Simulation summary

monoclinic Ta2O5 (Cm); rev-vdW-DF2; theoretical widest band gap in the vicinity of the Fermi level 3.095 eV; theoretical HOMO-LUMO gap 3.095 eV [expt.: Ta2O5 (phase not stated): band gap 4.0 eV]
ZnGeO3 ilmenite, point defect Ge_i^0, 40-atom cell; PBE0@PBE (remark: doubtful); theoretical widest band gap in the vicinity of the Fermi level 2.124 eV
tetragonal Ba2ZrSnO6 (P4/mmm); HSE06@PBE; theoretical widest band gap in the vicinity of the Fermi level 4.057 eV; theoretical HOMO-LUMO gap 4.057 eV [expt.: BaZr0.5Sn0.5O3 (alloy, Pm-3m): band gap 4.2 eV (UV-vis diffuse reflectance at room temperature)]
rhombohedral GeSnSTe (R3m); GGA-PBE; theoretical widest band gap in the vicinity of the Fermi level 0.513 eV; theoretical HOMO-LUMO gap 0.513 eV
triclinic SiO2 (P1), point defect V_O^0 (site 6 of 8), 24-atom cell; HSE; theoretical widest band gap in the vicinity of the Fermi level 6.648 eV; theoretical HOMO-LUMO gap 6.648 eV [expt.: undoped SiO2 (phase not stated): band gap 9.0 eV (indirect)]
rhombohedral PbBi2TiO6 (R3); GGA-PBEsol; theoretical widest band gap in the vicinity of the Fermi level 2.062 eV; theoretical HOMO-LUMO gap 2.062 eV
trigonal MoWS3Se (P3m1), point defect Bi_Se (next to 3 Mo), 1 in 6; LDA; theoretical widest band gap in the vicinity of the Fermi level 0.491 eV; theoretical HOMO-LUMO gap 0.000 eV
hexagonal WMoSe4 (P-6m2), point defect Bi_Se (next to 3 W), 1 in 16; LDA; theoretical widest band gap in the vicinity of the Fermi level 0.551 eV; theoretical HOMO-LUMO gap 0.000 eV [expt.: Mo0.5W0.5Se2 (monolayer, P63/mmc): optical gap 1.57 eV (monolayer, 300 K, photoluminescence)]